First-principles data

Ba3Ru2O10 (Cm, No. 8); DFT-r2SCAN; modulus of elasticity in shear 17 GPa; Young's modulus of elasticity 46 GPa
SrCdZnSb2(01-13) (P3m1, No. 156); DFT-r2SCAN; surface energy 0.46 J/m^2
CdAl4As4S(11-23) (R3m, No. 160); DFT-r2SCAN (remark: may be polar); surface energy 0.89 J/m^2
pyrophanite (MnTiO3) (R-3); r2SCAN+U; largest local moment 4.16 μ_B; magnetization 0.00 T; energy change from FM to the most stable non-FM ordering -29 meV per magnetic atom [measured: ordered moment 4.55 μB (powder, for Mn, 4.2 K, neutron diffraction)]
CoNi2Pt2 (C2/m, No. 12); r2SCAN+rVV10; mass per unit volume 14.95 g/cc; E_compound − E_competing phases 38 meV atom⁻¹; cohesive energy Ec 5.50 eV per atom; DOS at the Fermi level 1.01 per eV per atom
Pt2GeP2S (Pm); DFT-HSE06; mean atomic volume 16.6 Å³ per atom
Mn6TeO12 (R-3, No. 148); DFT-r2SCAN; modulus of elasticity in shear 80 GPa; Young's modulus of elasticity 204 GPa
delafossite CuRhO2(11-20); DFT-r2SCAN; surface energy 1.56 J/m^2
Dy2PbN(10-12) (P63/mmc, No. 194); DFT-r2SCAN; E_vac − EF 3.13 eV
Be2MoO4 (Pnma, No. 62); DFT-r2SCAN; largest local moment 0.91 μ_B; magnetization 0.00 T; energy change from FM to the most stable non-FM ordering -4 meV per magnetic atom
smirnite (Bi2O2(TeO3)); r2SCAN+rVV10; total (electronic + ionic) dielectric constant 31.3 [measured: static permittivity 62 (single crystal, along a, 295 K, AC dielectric measurement)]
Cs2BeGeTe4 (C2/c, No. 15); Boltzmann equation in r2SCAN+rVV10; r2SCAN BTE coherent share of κ_lat at 300 K 24.72 %; κL anisotropy (max/min) at 300 K from the r²SCAN phonon BTE 2.53; lattice thermal conductivity along the least conductive direction at 300 K (BTE, r2SCAN) 0.26 W/m-K; mean phonon Γ/ω at 300 K (r2SCAN BTE) 2.82 %; average κ_lat (r2SCAN+vdW, 300 K) 0.52 W/m-K
Cu3TaTe4 (P-42m); r2SCANh; magnetic moment 0.00 μB per atom
AgCu2Sc3S6 (P31m, No. 157); DFT-r2SCAN; mass per unit volume 4.07 g/cc; E_compound − E_competing phases 22 meV atom⁻¹; cohesive energy Ec 4.82 eV per atom
Cd2AsI (I-42d, No. 122), temperature: 300; Boltzmann equation in the hybrid HSE06+D3; orientationally averaged κph at T = 300 K from the BTE with HSE06 force constants 0.84 W/m-K; lattice thermal conductivity along the least conductive direction at 300 K (BTE, HSE06) 0.83 W/m-K; highest-to-lowest directional ratio of lattice thermal conductivity κl at 300 K obtained by solving the BTE with HSE06 1.06; mean relative phonon linewidth at 300 K (BTE, HSE06) 4.94 %; fractional contribution of the wave-like channel to κph at T = 300 K (BTE, HSE06 force constants) 13.67 %
Hf2CN (P4/mmm, No. 123); r2SCAN, from the Fermi surface; mean plasma frequency 6.55 eV